First-principles data

## TiSiO4 (space group C2), +1% biaxial strain in the (010) plane
optB88-vdW results
remark: doubtful
electron effective mass: 2.03 electron masses

## ordered In₀.₅Ga₀.₅N (space group P3m1, no. 156)
PBE+D3 results
calculated smallest direct gap: 0.332 eV
experiment: In0.5Ga0.5N (alloy, wurtzite, P63mc): band gap = 1.75 eV (film, 295 K, optical absorption)

## MoTe₂, two-dimensional crystal, biaxial in-plane strain ε = +1.2%
GGA-PBEsol results
ionization energy: 5.0 eV

## AlVO₂Se₂ (space group Cmmm, no. 65)
GGA-PBEsol results
density: 5.193 g/cm³
mean distance to the nearest neighbour: 2.048 Å
lattice constant a: 5.900 Å
lattice constant b: 9.082 Å
lattice constant c: 3.197 Å
mean distance from the V site to its 4 nearest neighbours: 1.983 Å

## EuHfP₂ (space group R-3m, no. 166), under an applied pressure of 1.5 GPa
MACE-MPA-0 (machine-learned potential) results
volume: 21 Å³ per atom

## BaPbZr₂O₆ (space group Pmm2, no. 25), uniaxial strain ∥ [001]: +1%
GGA-PBEsol results
calculated smallest direct gap: 3.372 eV

## HfZr₂Si₃C₆ (space group P31m, no. 157)
GGA-PBE results
formation energy: -0.1 eV per atom

## Ba₂ZnN₂ (space group I4/mmm, no. 139), (100) plane strained biaxially by -3%
MACE-MPA-0 (machine-learned potential) results
energy relative to the unstrained cell: 14.78 meV/atom
mean in-plane stress, positive in tension: -3.514 GPa

## HfSnS₄ (space group P-3m1, no. 164), uniaxial strain ∥ [11-20]: -1.6%
rev-vdW-DF2 results
hole mass (harmonic mean over directions): 0.835 m_e
energy relative to the unstrained cell: 2.456 meV/atom
uniaxial stress, positive in tension: -2.106 GPa

## Ge5Si7 (space group Cm)
GFN1-xTB (tight binding) results
shear modulus (Hill average): 40.93 GPa
Young's modulus (Hill average): 104.6 GPa
Poisson's ratio (Hill average): 0.278
Vickers hardness (empirical estimate): 6.180 GPa
longitudinal speed of sound in a polycrystal: 6.280 km/s

## In2Al2Sb3As (space group R3m)
PET-OMAD-S (machine-learned potential) results
bulk modulus: 48 GPa

## brucite-type H₂CoO₂
r²SCAN+rVV10 results
volume: 8 Å³ per atom

## SiO₂ (space group C2/c, no. 15)
GLLB-SC results
remark: doubtful
hole mass (harmonic mean over directions): 3.248 m_e

## ordered Hf₀.₅Zr₀.₅O₂ (space group I4₁/a, no. 88)
GGA-PBE results
remark: doubtful: it includes the strain energy of another functional's geometry
formation energy: -3.4 eV per atom

## RhPtTi₂ (space group P4/mmm, no. 123)
GGA-PBEsol results
remark: without LO-TO splitting
highest zone-center phonon: 324 cm⁻¹

## InGaPAs (space group R3m, no. 160), uniaxial strain ∥ [11-20]: +0.75%
HSE06@PBE results
calculated smallest direct gap: 0.691 eV

## ordered Ge₀.₅Si₀.₅O₂ (space group Cmmm, no. 65), (100) plane strained biaxially by -2%
GW (G0W0 from PBE) results
calculated band gap: 6.2 eV

## Fe2CoNi (space group P4/mmm)
GGA-PBEsol results
lowest optical phonon at the zone centre (negative if imaginary): 189.2 cm⁻¹

## Sc₂Os₃Co₂B₄ (space group Pbam, no. 55)
GGA-PBE results
lattice constant a: 8.333 Å
lattice constant b: 9.557 Å
lattice constant c: 3.050 Å

## Cd3B2Si3C2 (space group P-6m2)
r²SCAN results
density of states within about 0.2 eV of the Fermi level: 0.234 states/eV per atom

## CoSb₃ (space group Im-3, no. 204)
HSE06 results
calculated band gap: 0.6 eV
experiment: band gap = 0.04 eV (skutterudite, p-type, low-temperature quantum oscillations, Shubnikov-de Haas)

## Ti2InC (space group P63/mmc), at 3 GPa
GGA-PBEsol results
density of states within about 0.2 eV of the Fermi level: 0.303 states/eV per atom

## KBiSn₂O₆ (space group P4/mmm, no. 123)
HSE06@PBE results
calculated band gap: 3.3 eV

## Rb4AgFeF8 (space group C2/m)
SevenNet-l3i5 (machine-learned potential) results
remark: not the ground state
lowest optical phonon at the zone centre (negative if imaginary): 25.78 cm⁻¹